Calculated properties

monoclinic Bi₂Zr₄O₁₁ (space group C2/c, no. 15) by an optimally tuned hybrid with spin-orbit coupling → calculated energy gap 4.50 eV
orthorhombic CBTS (space group I222, no. 23) by HSE06 hybrid DFT → calculated energy gap 1.96 eV [measured: BaCu2SnS4 (trigonal, P31): band gap 1.96 eV]
triclinic Hg₈Zn₃NiSe₁₂ (space group P1, no. 1) by HSE06 hybrid DFT → calculated energy gap 0.62 eV
monoclinic Cu2GeS3 (space group Cc) by HSEsol → calculated energy gap 1.38 eV [measured: band gap 1.59 eV (exciton photoluminescence)]
monoclinic KTl₃Se₂ (space group C2/m, no. 12) by HSE06 hybrid DFT → calculated energy gap 0.45 eV
triclinic CaMg₈Zn₃Te₁₂ (space group P1, no. 1) by DD-r²SCANH with spin-orbit coupling → calculated energy gap 3.32 eV
orthorhombic BaLaZnTe₃ (space group Pnma, no. 62) by HSE06 hybrid DFT → calculated energy gap 0.00 eV
CdZn2Te3 (space group Cc) by HSE06 hybrid DFT → calculated energy gap 2.00 eV
orthorhombic MgV₂O₅ (space group Cmcm, no. 63) by r2SCAN meta-GGA → calculated energy gap 1.66 eV
monoclinic SrCa₃O₄ (space group C2/m, no. 12) by r2SCAN meta-GGA → calculated energy gap 4.06 eV
RbGe3As3 (space group Pnma) by G0W0 with spin-orbit coupling → calculated energy gap 1.67 eV
monoclinic ZnMnGe₂O₆ (space group C2/c, no. 15) by r²SCAN+U → calculated energy gap 1.69 eV
orthorhombic magnesium indium oxide (space group Imma, no. 74) by HSE06 hybrid DFT → calculated energy gap 2.97 eV
cubic Cd₄TeS₃ (space group P4̄3m, no. 215) by HSE06 hybrid DFT → calculated energy gap 1.63 eV
12R-Ba₄CeMn₃O₁₂ by HSE06 hybrid DFT → calculated energy gap 3.74 eV
tetragonal K₂HgSnTe₄ (space group I4̄2m, no. 121) by G0W0 with spin-orbit coupling → calculated energy gap 1.27 eV